{"compound": "GaCd2AgS4", "space_group": "No. 31", "system": "-4.5% biaxial strain in the (001) plane", "method": "r2SCAN", "lattice constant a [Å]": 7.808, "lattice constant b [Å]": 6.617, "lattice constant c [Å]": 6.908, "density [g/cm³]": 4.938, "mean distance to the nearest neighbour [Å]": 2.347, "shortest distance from S to its first shell of neighbours [Å]": 2.254, "experiment": "GaCd2AgS4 (Pmn21): a = 8.139, b = 6.939, c = 6.601 Å (293 K, diffraction, on the paper's own axes); unstrained GaCd2AgS4 (orthorhombic, Pmn21): density 4.726 g/cm³ (X-ray density)"}